Crystal & Symmetry & System & measured & Method & Remark & Result \\
\hline
cubic AgPdY$_{2}$ & Fm-3m, No. 225 & zinc dopant on a silver site, site fraction 1/8 & - & hybrid DFT (HSE06) & - & DOS within ~0.4 eV of E$_{F}$ 0.559 states/eV per atom \\
MoRuAl4 & Cmmm & Cd substituting for Al (next to 9 Al, 2 Mo and 3 Ru), 1 in 24 & - & DFT (r2SCAN) & - & lattice constant a 4.509 Å; lattice parameter b 8.583 Å; c 4.534 Å; ⟨d⟩ from the doped site to its 14 NNs 2.921 Å; ΔV$_{atom}$/V$_{atom}$ 1.192 % \\
cubic ClNaO$_{3}$ & - & (001) surface plane, 9.9 Å thick layer & - & hybrid DFT (HSE06) & - & electron affinity 0.72 eV \\
tetragonal Al$_{2}$MoO$_{6}$ & P4$_{2}$/mnm, No. 136 & (001) surface plane, 17.1 Å thick layer & - & WC & - & electron affinity 4.06 eV \\
rhombohedral LuPo$_{2}$Tl & R-3m, No. 166 & - & - & PET-MAD-S 1.6 (machine-learned potential) & - & C$_{44}$ 19.41 GPa; Voigt-Reuss-Hill Poisson ratio ν$_{VRH}$ 0.243; polycrystalline longitudinal sound velocity 2.364 km/s; transverse sound velocity v$_{t}$ of the polycrystalline aggregate 1.377 km/s; Debye temperature (elastic) 137.0 K \\
cubic Al$_{12}$Re & Im-3, No. 204 & (001) surface plane, 11.2 Å thick layer & - & hybrid DFT (HSE06) & - & DOS within ~0.2 eV of E$_{F}$ 0.276 states/eV per atom \\
tetragonal ordered In$_{0.4}$Ga$_{0.2}$Al$_{0.4}$N & I-4m2, No. 119 & neutral nitrogen vacancy (next to 2 Al and 2 Ga), 50-atom supercell, elemental reference states & - & hybrid DFT (HSE06) & doubtful: it includes the strain energy of another functional's geometry & formation enthalpy 4.32 eV \\
cubic AuInZr & F-43m, No. 216 & thallium dopant on an indium site, site fraction 1/8 & - & RS-DDH & - & calculated maximum gap around the Fermi energy 0.574 eV; calculated occupied-unoccupied gap 0.574 eV \\
tetragonal PtSi$_{2}$Ti$_{2}$ & P4/mbm, No. 127 & - & - & GAM & - & formation energy per atom -1.07 eV atom⁻¹ \\
Cr3CoTe8 & C2/m & - & - & hybrid DFT (HSE06) & doubtful: it includes the strain energy of another functional's geometry & formation energy per atom -0.29 eV atom⁻¹ \\
tetragonal ordered Ta$_{0.5}$Nb$_{0.5}$W$_{3}$ & P4/mmm, No. 123 & hafnium dopant on a tantalum site, site fraction 1/4 & - & WC & - & DOS within ~0.4 eV of E$_{F}$ 0.438 states/eV per atom \\
rhombohedral F$_{6}$MoV & R-3, No. 148 & neutral molybdenum vacancy, 32 atoms/cell & - & DFT (LDA) & doubtful: the moment doesn't fit the electron count, so bands are partly filled on this k-mesh & total magnetic moment per cell 9.569 μB; maximum spin magnetic moment on a single atom 2.203 μB \\
trigonal Co$_{2}$Fe$_{3}$Pt & P-3m1, No. 164 & (10-10) surface plane, 7.0 Å thick layer & - & EAM (force field) & - & surface energy γ 2.27 J/m² \\
tetragonal BeN$_{2}$OSr$_{3}$ & P4/mmm, No. 123 & neutral beryllium vacancy, 28 atoms/cell & - & DFT (r2SCAN) & - & average displacement of first-nearest-neighbor atoms away from the defect site 0.292 Å; largest displacement of a host atom 0.292 Å \\
monoclinic BiSb$_{3}$Te$_{6}$ & Pm, No. 6 & - & BiSb3Te6 (alloy, R-3m): band gap = 0.17 eV (FTIR absorption edge) & rev-vdW-DF2 & doubtful: the gap is so narrow that the bands may be crossed or inverted & calculated minimum direct band gap 0.126 eV \\
AlB2 & P6/mmm & (11-20) surface, 7.5 Å film & - & hybrid DFT (HSE06) & - & DOS within ~0.2 eV of E$_{F}$ 0.146 states/eV per atom \\